barium copper tungsten oxide Ba2CuWO6 in Fm-3m, #225, +2.4% [110]/[001] shear strain
functional: PET-OMat-S (machine-learned potential)
strain energy: 1.913 meV atom⁻¹
shear stress component: 1.836 GPa

sidorenkite (CMnNa3O7P), uniaxial strain ε = -1.6% along [010]
functional: mBJ
magnetization M: 0.38 μ_B/atom

AsFRe in P-6m2, #187
functional: rev-vdW-DF2
remark: doubtful
lowest zone-centre optic mode frequency (negative when imaginary): -293.2 cm-1

Se5Sn3Te in P3m1, #156
functional: r2SCAN+rVV10
volume: 27.3 A^3/atom

cubic O3SnSr
functional: PBEsol
bulk modulus B_0: 157 GPa

calcium fluoride CaF2 in Fm-3m, #225
functional: HSE06@PBE
calculated minimum direct energy gap: 9.791 eV
lab value: smallest direct gap 12.1 eV (far-UV reflectance)

LiSbTe2 in R-3m, #166
functional: PBE
hole effective mass m_h* harmonically averaged over directions: 0.620 m_0

cuprite (Cu2O), uniaxial strain ε = +3% along [110]
functional: GW (G0W0 from PBE)
calculated minimum direct energy gap: 1.007 eV
lab value: unstrained Cu2O (Pn-3m): band gap 2.2 eV (direct)

GaAl2P2Sb in P3m1
functional: PBEsol
lowest zone-centre optic mode frequency (negative when imaginary): 53.68 cm-1

rock-salt NTi, biaxially strained by +1% in the (001) plane
functional: SCAN
average DOS within approximately ±0.2 eV of the Fermi level: 0.423 states/eV per atom
avg. Fermi velocity v_F: 7.105 10⁵ m/s

CGe4Si3Sn2 in Imm2, #44
functional: PET-OMAD-S (machine-learned potential)
bulk modulus B_0: 78 GPa

BIn2N7Sc4 in Imm2, #44
functional: PBE
formation energy from the elements: -0.67 eV per atom